Calculations on Hf$_3$Se$_5$Te (P31m) with r²SCAN+D4 yield a wavenumber of the softest optical phonon of 56 cm⁻¹, a highest Γ-point phonon frequency including LO–TO splitting of 223 cm⁻¹, a total width Δω of the hyperbolic spectral ranges of 102 cm⁻¹ and a wavenumber of the lowest infrared-active vibration of 96 cm⁻¹. Calculations on chalcopyrite copper gallium sulfide (I$\bar{4}$2d) with r2SCAN yield a calculated bandgap energy of 1.25 eV. Experimentally, it has a band gap of 2.4 eV (chalcopyrite).